DFT results

Crystal, Space group, System, measured, Method, Remark, Result
Mo2La2C3, "C2/m, no. 12", +3% biaxial strain parallel to (100), -, r2SCAN meta-GGA, -, "energy relative to the unstrained cell 14.23 meV/atom; mean in-plane stress, positive in tension 4.301 GPa"
InCuO, Cmme, at 5 GPa, -, optB88-vdW, -, volume 15.4 Å³ per atom
Al6CuNi3Pt2, "Amm2, no. 38", -, -, SCAN, -, density of states within about 0.4 eV of the Fermi level 0.320 states/eV per atom
Hf5ZrSe8, P1, -, -, MVS, -, density of states within about 0.4 eV of the Fermi level 0.436 states/eV per atom
CV2, P-3m1, -, CV2 (Pbcn): volume 10.99 Å³/atom (diffraction), GFN1-xTB (tight binding), -, volume 10.8 Å³ per atom
wurtzite cadmium sulphide, "P63mc, no. 186", -2% biaxial strain parallel to (10-10), "unstrained CdS (wurtzite, P63mc): band gap 2.41 eV (300 K)", HSE06@PBE, -, calculated smallest direct gap 2.123 eV
Sn4TeS7, P3m1, +1.5% biaxial strain in the (0001) plane, -, MACE-MPA-0+D3(BJ) (machine-learned potential), -, lowest optical phonon at the zone centre (negative if imaginary) 66.30 cm⁻¹
Zr4C2NO, "Imma, no. 74", -, -, SevenNet-l3i5 (machine-learned potential), -, transverse speed of sound in a polycrystal 3.910 km/s; elastic Debye temperature 556.1 K
chalcopyrite copper aluminum telluride, -, uniaxially strained by -1.5% along [001], -, r2SCAN meta-GGA, -, "hole mass (harmonic mean over directions) 0.313 m_e; energy relative to the unstrained cell 0.906 meV/atom; uniaxial stress, positive in tension -0.695 GPa"
manganese disulfide (MnS2), "R-3m, no. 166", -, "MnS2 (pyrite, Pa-3): ordered moment 5 μB (for Mn)", r2SCAN meta-GGA, -, largest spin moment on one atom 3.109 μB
ordered PbSe0.5Te0.5, -, isolated sheet, -, evGW0@r2SCAN, -, calculated smallest direct gap 1.882 eV
ordered Sc0.2In0.4Ga0.4N, "Immm, no. 71", -, -, DFT (PBEsol), -, volume 11.1 Å³ per atom
Fe2Ga2S5, P63/mmc, -, -, HSE06 hybrid DFT, -, calculated band gap 2.20 eV
Pt3Fe4Mn, "Pm, no. 6", -2% biaxial strain parallel to (001), -, PBEsol+DMFT, -, largest lasting moment of a d shell in the paramagnet 2.280 μB; largest instantaneous moment of a d shell 2.730 μB
PtCoMnHf, "Pmmm, no. 47", -, -, GAM, doubtful: it includes the strain energy of another functional's geometry, energy of formation -0.38 eV per atom
Hf3GeO8, "I-42m, no. 121", lattice parameters set to Hf3SiO8 values, -, SevenNet-l3i5+D3(BJ) (machine-learned potential), -, elastic constant C44 18.44 GPa; Poisson's ratio (Hill average) 0.404; longitudinal speed of sound in a polycrystal 5.596 km/s; transverse speed of sound in a polycrystal 2.251 km/s; elastic Debye temperature 346.2 K
Pb3MgS2SeTe, "I4mm, no. 107", -, -, r2SCAN0, -, calculated smallest direct gap 2.155 eV; median energy of the optical transitions 4.580 eV
AlFeMn6O2, "Fm-3m, no. 225", -, -, PET-OMat-S (machine-learned potential), -, lowest optical phonon at the zone centre (negative if imaginary) 47.45 cm⁻¹
Sr3Sb2O8, R-3m, -1% biaxial strain in the (0001) plane, -, r2SCAN meta-GGA, -, mean electron mass 0.40 electron masses
WRu2Zn, P4/mmm, -, -, HSE12, -, volume 14.1 Å³ per atom
Ni4Mn, "I4/m, no. 87", -, -, MACE-MPA-0 (machine-learned potential), -, elastic constant C44 117.8 GPa; Poisson's ratio (Hill average) 0.293; longitudinal speed of sound in a polycrystal 5.755 km/s; transverse speed of sound in a polycrystal 3.116 km/s; elastic Debye temperature 460.8 K
Ti3NbRu3Co, P4mm, -, -, DFT-LDA, -, net moment 0.00 μB per atom
kesterite copper zinc silicon sulfide, "I-4, no. 82", lattice parameters set to Cu2ZnGeS4 values, -, HSE06 hybrid DFT, -, elastic constant C13 52.50 GPa; elastic constant C33 101.2 GPa; elastic constant C44 48.38 GPa; Poisson's ratio (Hill average) 0.273; longitudinal speed of sound in a polycrystal 5.467 km/s; transverse speed of sound in a polycrystal 3.056 km/s
C32H22CuN8O4S4, "P1, no. 1", at 4 GPa, -, rVV10, -, net moment 0.01 μB per atom